Ga₆Te₄SeS (Cm), 2D sheet, layer count 1 / N12 (remark: doubtful: it includes the strain energy of another functional's geometry) / formation enthalpy -0.42 eV per atom
Mg3SeTe2 (Cc), (010) surface, 6.7 Å film / WC / electron affinity 3.01 eV
Sc2Te3 (R-3c), (0001) surface, 6.6 Å film / r2SCAN / electron affinity 3.96 eV
CdHg4S2Se3 (Imm2), (100) surface, 4.3 Å film / r2SCAN / nearest-neighbor distance averaged over all atoms 2.533 Å / film thickness measured between the outermost atomic centers 2.994 Å / minimum distance between any two atoms 2.470 Å
La4PSe2S (I4/mmm) / HSE06 / average volume per atom 27.2 Å³ per atom
(1 1 0) Mg₂Y₃Ag surface (P4/mmm), d_slab = 7.8 Å / PET-MAD-S 1.6 (machine-learned potential) / specific surface energy 1.02 J m⁻²
(101̄0) Sc₃PtGa₅ surface (P6̄2m), d_slab = 11.4 Å / PBEsol / electronic DOS in a window of about ±0.2 eV centered on the Fermi energy 0.583 states/eV per atom
SnGaF5 (C2/c), Bi substituting for Sn, 1 in 4 / mBEEF / net μ_spin per cell 1 μB / largest local spin magnetic moment μ_spin 0.375 μB
AuAl (Pnma), (100) surface, 12.4 Å film / LDA (remark: doubtful: it includes the strain energy of another functional's geometry) / specific surface energy 1.42 J m⁻²
1T-PtSe2 (P-3m1), Ge substituting for Pt, 1 in 9 / HSE06+D3(BJ) (remark: doubtful: it relaxed to a cell whose proportions differ from the given one's by over 8%) / electronic DOS in a window of about ±0.4 eV centered on the Fermi energy 0.156 states/eV per atom
AlSi2O6 (C222), neutral Al-on-Si antisite, 36-atom cell, from the pure elements / PBEsol / ΔEf 2.85 eV
GdAl, film, in (110) orientation,, ≈8 Å thick, Al → In substitution at the outermost Al sites / PBEsol / magnetic moment 3.78 μB/atom
Ba₃MnSn₂O₉ (P3̄m1) / PBEsol / lattice parameter a 5.708 Å / c 6.990 Å
Ge (P4₃2₁2), Rh_Ge center (site 2 of 2), 1 in every 24 substituted / HSE06 / calculated energy gap between occupied and unoccupied states 0.000 eV
(0 1 0) CsLiCdO₂ surface (P1̄), d_slab = 22.5 Å / r2SCAN+D4 / electron affinity 1.96 eV
ordered InSe₀.₅S₀.₅ (P6₃mc), 2D sheet, layer count 1 / LDA / calculated energy gap 1.50 eV
Sc3AuO6 (P-1), (100) surface, 9.6 Å film / HSE06 / nearest-neighbor distance averaged over all atoms 1.988 Å / film thickness measured between the outermost atomic centers 9.065 Å / minimum distance between any two atoms 1.893 Å
(112̄0) RuIr₃ surface (R3̄m), d_slab = 12.1 Å / r2SCAN / nearest-neighbor distance averaged over all atoms 2.618 Å / film thickness measured between the outermost atomic centers 10.61 Å / minimum distance between any two atoms 2.550 Å
LuRhSn (P31m), Rh_Sn⁰ center, 27-atom simulation cell / HSEsol / electronic DOS in a window of about ±0.4 eV centered on the Fermi energy 0.431 states/eV per atom
(0 0 1) CrNiP surface (Pnma), d_slab = 6.7 Å / r2SCAN (remark: not the ground state) / magnetic moment 1.06 μB/atom
LaIrPdAs₂ (P4/nmm), Pb_As center (5-fold site), 1 in every 16 substituted / GAM (remark: doubtful: the differences between the cells may be largely numerical noise or rounding) / electronic DOS in a window of about ±0.4 eV centered on the Fermi energy 0.506 states/eV per atom
RbSbTe2 (R3m), neutral F interstitial, 28-atom cell, from the pure elements / r2SCAN (remark: doubtful: it includes the strain energy of another functional's geometry) / ΔEf -2.95 eV
(1 0 0) ordered Sn₀.₂₅Ge₀.₇₅ surface (P2/m), 20.5 Å thick hydrogen-passivated film / r2SCAN (remark: doubtful: a label or description may not fit the structure that was computed) / WF 4.36 eV
Cu₃Al₄ (R3̄m) / r2SCAN / formation enthalpy -0.11 eV per atom
perovskite BaSnO₃, Mo_Sn center, 1 in every 7 substituted / r2SCAN / lattice parameter a 4.127 Å / average of the 6 shortest interatomic distances from the doping site 2.044 Å / relative change in volume per atom -0.316 %
ordered BeSiAs₀.₅P₁.₅ (C2) / MACE-MPA-0+D3(BJ) (machine-learned potential) / polycrystalline shear modulus in the Voigt-Reuss-Hill approximation 55.30 GPa / polycrystalline Young's modulus (Hill) 141.0 GPa / highest Gamma-point phonon wavenumber of the calculated cell 592.5 cm-1 / alloy formation enthalpy from the I4̄2d parent compounds BeSiP₂ and BeSiAs₂ 0.716 meV per atom / isotropic Poisson ratio (VRH) 0.275 / aggregate compressional wave velocity VP 7.686 km/s
MgTiZn (P4/nmm) / r2SCAN / electronic DOS in a window of about ±0.4 eV centered on the Fermi energy 0.669 states/eV per atom
(0 0 1) Co₈Ga surface (I4/mmm), d_slab = 5.2 Å / HISS / magnetic moment 1.69 μB/atom
Sr₃VSi₂O₈ (P3̄m1), Vac_Sr⁰ center (23-fold site), vs. pure elements, 42 atoms/cell / r2SCAN (remark: doubtful: the cell's symmetry or starting geometry may have kept it from a lower structure) / ΔEf 3.45 eV
BaInAuGe₂ (I4mm), Bi_Ge center, 1 in every 10 substituted / HSE06 (remark: doubtful: it includes the strain energy of another functional's geometry) / ΔE_sub -0.08 eV
L12 Fe3Ga (Pm-3m) / r2SCAN / electronic DOS in a window of about ±0.4 eV centered on the Fermi energy 0.459 states/eV per atom / spin polarization near the Fermi level -45.49 % / largest local spin magnetic moment μ_spin 2.552 μB [measured: Fe3Ga (Fm-3m): ordered moment = 2.5 μB (for Fe)]
Ta₄V₃Rh (P4/mmm), Mo_Ta center, 1 in every 16 substituted / PBEsol / electronic DOS in a window of about ±0.4 eV centered on the Fermi energy 1.030 states/eV per atom